RhNiCu6 intermetallic (#123) by TM => density of states within about 0.4 eV of the Fermi level 0.794 states/eV per atom
ZrAgAl intermetallic (#194), (11-20) facet, 4.5 Å slab by MS0 => density of states within about 0.2 eV of the Fermi level 0.909 states/eV per atom
CrRu2Zn (P4/mmm) by MACE-MPA-0 (machine-learned potential) => formation energy 0.01 eV/atom
VCsSSe2(100) (#2), 10.9 Å slab by PBEsol => largest spin moment on one atom 0.710 μB, density of states within about 0.2 eV of the Fermi level 0.235 states/eV per atom, spin polarisation near the Fermi level -39.23 %
hafnium vanadium molybdenum oxide HfV2MoO6 (#146), Ta on the vanadium site (Ta_V) (site 1 of 2), 1 out of 8 by r2SCAN (remark: doubtful: two programs disagree under PBEsol) => substitution energy -4.51 eV
Ba8Te2SeSI4 (#71) by LDA => density of states within about 0.4 eV of the Fermi level 0.431 states/eV per atom
La2Zr2O7 (Fd-3m), C substituting for O (next to 4 La), 1 in 28 by PBEsol => substitution energy 9.98 eV
Pb2SeTe (#59), neutral Te monovacancy (VTe), 32-atom host supercell, chemical potentials taken from the elemental phases by MACE-MPA-0 (machine-learned potential) => formation energy 1.68 eV
Pd4Al intermetallic (#198), (001) facet, 6.6 Å slab by HISS (remark: doubtful: it includes the strain energy of another functional's geometry) => surface energy 1.51 J/m2
tantalum tungsten vanadium carbide Ta2WV3C6 (#12), neutral Ta-on-vanadium antisite defect (Ta_V) (site 2 of 2), 24-atom host supercell, chemical potentials taken from the elemental phases by HSE06 (remark: doubtful: it includes the strain energy of another functional's geometry) => formation energy -0.52 eV
Cu3TiTe3Se (#160) by LDA => density of states within about 0.4 eV of the Fermi level 0.639 states/eV per atom
Sc3SiC (Pm-3m), Pb substituting for Si, 1 in 8 by mBEEF (remark: doubtful: it includes the strain energy of another functional's geometry) => substitution energy -0.41 eV
HfPtPd2 intermetallic (#63), (001) facet, 6.9 Å slab by HSE12s => density of states within about 0.2 eV of the Fermi level 0.311 states/eV per atom
zircon VLuO4, Na on the vanadium site (Na_V), 1 out of 6 by PBEsol => net spin moment of the cell 4 μB, largest spin moment on one atom 0.714 μB
inverse Heusler Fe2CoSi (F-43m), (110) surface, 3.9 Å film by HISS => computed band gap 0.00 eV
zinc-blende GaP (#216), vanadium on the Ga site, 1 out of 27 by PET-OMat-S (machine-learned potential) => substitution energy 1.23 eV
BaPdAg2Ga4 (R-3m) by MACE-MPA-0 (machine-learned potential) => elastic constant C44 18.15 GPa, Poisson's ratio (Hill average) 0.357, longitudinal speed of sound in a polycrystal 3.155 km/s, transverse speed of sound in a polycrystal 1.487 km/s, elastic Debye temperature 179.9 K
rhombohedral GaLaO3, Nd on the La site (NdLa), 1 out of 6 by HISS (remark: doubtful) => computed widest gap near the Fermi level 6.486 eV; vs expt.: undoped GaLaO3 (Pnma): band gap = 4.4 eV
Fe2NiB (Pnma), (010) surface, 9.8 Å film by LDA => net magnetic moment 1.08 μB/atom
Al2In2BAs5(11-20) (#160), 4.0 Å slab by HSE06 => ionization energy 5.63 eV
barium palladium arsenide BaPdAs (#187), (11-20) facet, 8.6 Å slab by TM (remark: doubtful: it includes the strain energy of another functional's geometry) => surface energy 0.96 J/m2
Ag2Cu5 intermetallic (#166) by HSE06 => density of states within about 0.2 eV of the Fermi level 0.222 states/eV per atom
zirconium nitride Zr4N (#64), (110) facet, 5.6 Å slab by MS-B86bl => work function 3.18 eV
TiW4 (I4/m), (100) surface, 10.6 Å film by r2SCAN => work function 4.41 eV